DFT results

Ruddlesden-Popper Ba4S10Zr3 in #139; TM; theoretical smallest direct gap 0.869 eV
trigonal Se in #152, +0.75% shear strain between [0001] and [1-100]; GLLB-SC; theoretical smallest direct gap 2.357 eV; vs experiment: unstrained Se (P3221): smallest direct gap 1.95 eV (at an unstated temperature)
GeMg2O4 in #227, at 5 GPa; r²SCAN+D3(BJ); theoretical smallest direct gap 4.321 eV; vs experiment: GeMg2O4 (spinel, Fd-3m): optical gap 5.1 eV (film, spectroscopic ellipsometry)
AlSbSi in #156, +3% biaxial strain in the (11-20) plane; rMGGAC; theoretical smallest direct gap 0.547 eV
S3Sb2 in #167; HSE06 hybrid DFT; theoretical smallest direct gap 1.704 eV; median photon energy hν for optical transitions 4.297 eV; vs experiment: S3Sb2 (Pnma): smallest direct gap 1.72 eV (single crystal, direct, optical absorption)
CdS in #160, -1.5% uniaxial strain along [1-100]; r²SCAN+rVV10; theoretical smallest direct gap 1.493 eV; vs experiment: unstrained CdS (P63mc): band gap 2.5 eV
pyrochlore Lu2O7Pt2, -2.4% biaxial strain in the (111) plane; r2SCAN meta-GGA; theoretical smallest direct gap 2.308 eV
CuGa2PS2 in #119, +1.5% uniaxial strain along [001]; DFT-LDA; theoretical smallest direct gap 0.387 eV
CaO4SrTi in #63; DD-r²SCANH; theoretical smallest direct gap 4.068 eV
Cd2Hg2Te5Zn in #119; mTASK; theoretical smallest direct gap 0.984 eV
S3SeW2 in #160, R3m order with 15% unlike pairs; HISS+SOC; theoretical smallest direct gap 1.131 eV
Al4GaN8Sc3 in #8; GW (G0W0 from r²SCAN); theoretical smallest direct gap 4.525 eV
ilmenite-type O3SnZn, at 10 GPa; GW (G0W0 from r²SCAN); theoretical smallest direct gap 3.978 eV; vs experiment: O3SnZn (R-3) at ambient pressure: band gap 3.7 eV (powder, optical absorption)
Cd2InO6Sb in #146, on the lattice of Mg2InSbO6; r2SCAN meta-GGA; theoretical smallest direct gap 2.236 eV
HfS2O6 in P-3m1; optB88-vdW; theoretical smallest direct gap 4.203 eV
H4La2Se in #166; DFT-LDA; theoretical smallest direct gap 1.832 eV